First-principles data

| formula | symmetry | theory | result | experiment |
|---|---|---|---|---|
| MgY3O | Pm-3m | BEEF-vdW | volume 22.8 Å³ per atom | - |
| orthorhombic BaZnLa2O5 | Immm | DFT-HSE06 | calculated VBM–CBM gap 3.55 eV | BaZnLa2O5 (I4/mcm): optical gap = 4.7 eV (roughly, from a Tauc plot for an indirect gap, at an unstated temperature, by diffuse reflectance, on a powder) |
| monoclinic MgVO2 | C2/m | MACE-MPA-0+D3(BJ) (machine-learned potential) | volume 10.3 Å³ per atom | - |
| hexagonal HfSiC2 | P63mc | DFT-PBEsol | elastic tensor component C13 127.9 GPa; elastic tensor component C33 266.4 GPa; elastic tensor component C44 30.25 GPa; Poisson's ratio νH in the Hill approximation 0.353; longitudinal acoustic velocity (polycrystalline average) 5.812 km/s; transverse acoustic velocity vT in polycrystalline form 2.770 km/s | - |